First-principles data

compound & symmetry & case & method & remark & result & observed \\
\hline
Cu$_{2}$Ge & P6$_{3}$/mmc & under an applied pressure of 6 GPa & GGA-PBE & - & density of states within about 0.2 eV of the Fermi level 0.278 states/eV per atom & - \\
V & Im-3m & +1.5% biaxial strain in the (110) plane, other dimensions held & r²SCAN & - & density of states within about 0.2 eV of the Fermi level 1.717 states/eV per atom; mean Fermi velocity 3.990 10⁵ m/s; energy relative to the unstrained cell 7.243 meV/atom; mean in-plane stress, positive in tension 5.763 GPa & - \\
NbRu2Al & P4/mmm & +2.25% shear strain between [110] and [001] & LDA (VWN) & - & density of states within about 0.2 eV of the Fermi level 0.310 states/eV per atom; mean Fermi velocity 4.478 10⁵ m/s & - \\
B2 AuLu & - & (001) plane strained biaxially by +3% & LDA & doubtful: the k-mesh, or the interpolation on it, may be too coarse & density of states within about 0.2 eV of the Fermi level 0.510 states/eV per atom & - \\
Al$_{6}$CoNi$_{3}$ & P3m1 & - & GGA-PBE & - & density of states within about 0.2 eV of the Fermi level 0.383 states/eV per atom & - \\
SiSn & I$\bar{4}$m2 & under an applied pressure of 6 GPa & GGA-PBEsol & - & density of states within about 0.2 eV of the Fermi level 0.378 states/eV per atom; mean Fermi velocity 12.82 10⁵ m/s & - \\
titanium monosilicide (TiSi) & Cmmm & (010) plane strained biaxially by -1% & GGA-PBEsol & - & density of states within about 0.2 eV of the Fermi level 0.565 states/eV per atom; mean Fermi velocity 4.283 10⁵ m/s; energy relative to the unstrained cell 2.394 meV/atom; mean in-plane stress, positive in tension -2.170 GPa & - \\
HfSi$_{4}$Ti$_{3}$ & Pmmm & under uniaxial strain of -1% in the [010] direction & GGA-PBEsol & - & density of states within about 0.2 eV of the Fermi level 0.533 states/eV per atom; energy relative to the unstrained cell 0.464 meV/atom; uniaxial stress, positive in tension -0.889 GPa & - \\
InAlBi2 & Pmmm & - & GGA-PBE & - & density of states within about 0.2 eV of the Fermi level 0.445 states/eV per atom; mean Fermi velocity 9.698 10⁵ m/s & - \\
Co2PdPtCu4 & P4mm & - & GGA-PBE & - & density of states within about 0.2 eV of the Fermi level 0.744 states/eV per atom; spin polarisation near the Fermi level -50.67 %; largest spin moment on one atom 1.777 μB & - \\
C$_{3}$HfNbTa & P3m1 & under uniaxial strain of -1% in the [0001] direction & GGA-PBE & - & density of states within about 0.2 eV of the Fermi level 0.272 states/eV per atom; energy relative to the unstrained cell 1.765 meV/atom; uniaxial stress, positive in tension -4.532 GPa & - \\
Ag$_{4}$Cu$_{3}$Sn$_{3}$ & Amm2 & under an applied pressure of 10 GPa & rev-vdW-DF2 & - & density of states within about 0.2 eV of the Fermi level 0.312 states/eV per atom & - \\
L12 FeNi$_{3}$ & - & - & GGA-PBE & - & density of states within about 0.2 eV of the Fermi level 0.741 states/eV per atom; mean Fermi velocity 3.288 10⁵ m/s; spin polarisation near the Fermi level -59.41 %; largest spin moment on one atom 2.880 μB & ordered moment 2.97 μB (Cu3Au type (L1_2), for Fe, 298 K, neutron diffraction and magnetization) \\
Au$_{2}$Ba & P6/mmm & - & GGA-PBE & doubtful & density of states within about 0.2 eV of the Fermi level 0.310 states/eV per atom & - \\
ZrRuC & P-62m & +2.4% biaxial strain in the (11-20) plane, other dimensions held & BLYP & - & density of states within about 0.2 eV of the Fermi level 0.502 states/eV per atom; energy relative to the unstrained cell 22.69 meV/atom; mean in-plane stress, positive in tension 10.57 GPa & - \\
HfTiN & Cmmm & -1.5% uniaxial strain along [100], other dimensions held & GGA-PBEsol & - & density of states within about 0.2 eV of the Fermi level 0.453 states/eV per atom; energy relative to the unstrained cell 3.918 meV/atom; uniaxial stress, positive in tension -6.122 GPa & - \\
AgCu$_{2}$Ir & Pmm2 & at the lattice parameters of CoAgCu$_{2}$ & GGA-PBEsol & - & density of states within about 0.2 eV of the Fermi level 0.687 states/eV per atom; mean Fermi velocity 3.892 10⁵ m/s & - \\
PtPdSi2 & Pmc21 & +2% uniaxial strain along [001] & rev-vdW-DF2 & - & density of states within about 0.2 eV of the Fermi level 0.254 states/eV per atom; energy relative to the unstrained cell 3.379 meV/atom; uniaxial stress, positive in tension 3.370 GPa & - \\
HfSe$_{5}$W & I4mm & - & GGA-PBEsol & - & density of states within about 0.2 eV of the Fermi level 0.587 states/eV per atom & - \\
BN$_{2}$Sc & C2/m & (001) plane strained biaxially by +2.4% & GGA-PBE & - & density of states within about 0.2 eV of the Fermi level 0.081 states/eV per atom; energy relative to the unstrained cell 15.93 meV/atom; mean in-plane stress, positive in tension 11.15 GPa & - \\
full-Heusler AlCo$_{2}$Fe & - & - & GGA-PBE & - & density of states within about 0.2 eV of the Fermi level 0.239 states/eV per atom; mean Fermi velocity 6.750 10⁵ m/s; spin polarisation near the Fermi level 71.61 %; largest spin moment on one atom 2.772 μB & CoFe0.5Al0.5 (Pm-3m): ordered moment 2.68 μB (film, 10 nm, for Fe, 300 K, XMCD sum rules) \\
CaCrO$_{6}$Y$_{2}$ & R$\bar{3}$ & under an applied pressure of 4 GPa & LDA & - & density of states within about 0.2 eV of the Fermi level 0.548 states/eV per atom; spin polarisation near the Fermi level 100 %; largest spin moment on one atom 1.846 μB & - \\
Co$_{4}$Nb$_{3}$Ti & P4/mmm & (001) plane strained biaxially by +2% & PW91 & - & density of states within about 0.2 eV of the Fermi level 1.098 states/eV per atom; spin polarisation near the Fermi level 19.28 %; largest spin moment on one atom 1.258 μB & - \\
NaAuCl2 & P4/mmm & - & r²SCAN & doubtful & density of states within about 0.2 eV of the Fermi level 0.084 states/eV per atom & - \\